Simulation summary

* TiPO3F3 (P-1): r2SCAN+rVV10 bulk modulus 34 GPa
* K₂CoO₃ (No. 12): r2SCAN+U formation energy -1.40 eV per atom
* HgCdTe₂ (No. 19): r2SCAN+rVV10 density 7.05 g/cm³, cohesive energy 2.07 eV/atom
* EuMgH4 (Cmc21): r2SCAN meta-GGA magnetic moment 1.17 μB per atom
* chromium tetrafluoride (No. 9): r2SCAN+U largest atomic moment 1.59 μB, magnetisation 0.00 T, lead of parallel spins over the best other order -1 meV per magnetic atom
* Y2CrTe4 (P2/m): DFT (PBE) magnetic moment 0.57 μB per atom
* potassium nitrate (No. 59): DFT (PBE) density 2.20 g/cm³, energy above competing phases 27 meV/atom, cohesive energy 4.09 eV/atom; vs measured: KNO3 (Pnma): density 2.109 g/cm³ (specific gravity), cohesive energy 1804.1 kJ/mol (298 K)
* arsenopyrite-type rhodium diantimonide, no spin: r2SCAN+rVV10 formation energy -0.51 eV per atom
* La3ThPSe5 (P21/m): r2SCAN+rVV10 volume 27.3 Å³ per atom
* Heusler Rh₂MnSn (No. 225): r2SCAN meta-GGA volume 15.3 Å³ per atom; vs measured: volume 15.20 Å³/atom (diffraction)
* BaHPO₄·H₂O (No. 1): r2SCAN+rVV10 volume 11.2 Å³ per atom
* Rb₃PdF₅ (No. 127): r2SCAN+rVV10 theoretical least direct gap 2.82 eV
* RuIrF₆ (No. 148): r2SCAN meta-GGA volume 12.2 Å³ per atom
* RuMo₂Te₄ (No. 2), no spin: r2SCAN+rVV10 volume 25.2 Å³ per atom
* Ba₂MnRuO₆ (No. 139): r2SCAN+U volume 13.0 Å³ per atom
* NaLiPdO2 (Imm2): r2SCAN+rVV10 volume 12.0 Å³ per atom
* La₂Au₂Sn (No. 127): DFT (PBE) magnetic moment 0.00 μB per atom
* Ba3U2Zr2O13 (I4/mmm), no spin: r2SCAN meta-GGA density 7.20 g/cm³, cohesive energy 6.68 eV/atom
* ZrCuSi2 (P4/nmm): r2SCAN meta-GGA bulk modulus 137 GPa
* Tl₂Hg₃Se₄ (No. 15): r2SCAN+rVV10 bulk modulus 27 GPa
* Zr₅FeSn₃ (No. 193): r2SCAN meta-GGA magnetic moment 0.13 μB per atom
* potassium nitride (No. 123): r2SCAN+rVV10 largest atomic moment 0.99 μB, magnetisation 0.00 T, size of the spin polarisation at Fermi level 0.0 %, lead of parallel spins over the best other order -63 meV per magnetic atom
* ZnAl2Te4 (C2/m): r2SCAN meta-GGA electronic permittivity by r2SCAN 6.81
* UPd₂Sn (No. 139): r2SCAN meta-GGA largest atomic moment 2.31 μB, magnetisation 0.00 T, size of the spin polarisation at Fermi level 0.0 %, lead of parallel spins over the best other order -80 meV per magnetic atom